- GaSF in P3m1, at 0.5 GPa: DD-r2SCANH theoretical bandgap 5.70 eV
- monoclinic Cu2ZnGa2S5 in Cm, +1.2% isotropic strain within the (010) plane: DFT-PBEsol theoretical bandgap 0.40 eV
- monoclinic Au2GeSe3 in Cc: DFT-HSE06 theoretical bandgap 1.17 eV
- YAlCO in R-3m: DFT (LDA) theoretical bandgap 0.49 eV
- Fe2PtCo3Ir2 in Pmmm: DFT (LDA) theoretical bandgap 0.00 eV
- trigonal AlSiO3 in P-31m: GW (G0W0 from r2SCAN) theoretical bandgap 8.09 eV
- orthorhombic LaSO in Cmce: GW (G0W0 from HSE06) theoretical bandgap 3.33 eV; vs experimental value: optical gap 2.56 eV (the onset of absorption within the sulphur pairs, at an unstated temperature, by diffuse reflectance, on a powder)
- Sn2Ge7Si in Cm: DFT-PBEsol theoretical bandgap 0.00 eV
- trigonal ordered Hg0.5Cd0.5Se0.5Te0.5 in P3m1, uniaxial strain ∥ [1-100]: +1.2%: DFT-PBEsol theoretical bandgap 0.00 eV
- MgZn3SeTe3 in P3m1, on the lattice of MgCd3SeTe3: M06-SX theoretical bandgap 1.26 eV
- orthorhombic ordered Mg0.5Zn0.5O in Pmmn: GW (G0W0 from PBE) theoretical bandgap 4.31 eV; vs experimental value: Mg0.5Zn0.5O (alloy): band gap 4.5 eV (film, metastable solid solution)
- monoclinic ordered PbHgSe0.5Te1.5 in Cm: HLE16 theoretical bandgap 0.63 eV
- La2Sb2O4I3Br in I4mm: HSE06+D3 theoretical bandgap 1.98 eV
- trigonal Y9Al3SO2 in P-3m1, uniaxial strain ∥ [0001]: -0.75%: DFT-PBEsol theoretical bandgap 0.00 eV
- triclinic C6H8N3O5Re in P-1: HSE06+D3(BJ) theoretical bandgap 4.46 eV
- trigonal HfSn4S4Se6 in P3m1, +2% isotropic strain within the (0001) plane: DFT (LDA) theoretical bandgap 0.34 eV
- Mg5TeSe4 in Immm: GW (G0W0 from r2SCAN) theoretical bandgap 2.06 eV
- tetragonal AuAl3In2Se8 in P-4, fixed AgAl3In2Se8 cell: HSE12 theoretical bandgap 1.69 eV
- monoclinic SnGa4S7 in Pc, +2% isotropic strain within the (001) plane: PBE0 theoretical bandgap 3.73 eV; vs experimental value: unstrained SnGa4S7 (Pc): band gap 3.1 eV
- Ti2AlC MAX phase in P63/mmc, +4.5% biaxial strain in (10-10), no Poisson relaxation: DFT-HSE06 theoretical bandgap 0.00 eV; vs experimental value: unstrained Ti2AlC (MAX phase, P63/mmc): band gap 0 eV (a metal, no gap)
- tetragonal Cs2PdHgBr6 in I4/mmm, [100] axis strained by -3%, remaining dimensions unchanged: evGW0@PBEsol theoretical bandgap 2.35 eV
- orthorhombic V2In in Cmcm: DFT-HSE06 theoretical bandgap 0.00 eV
- monoclinic Si2H4O2SSe in Pc: HISS theoretical bandgap 4.91 eV
- triclinic MgPb3TeS2Se in P1, at p = 1.5 GPa: vdW-DF-cx theoretical bandgap 0.53 eV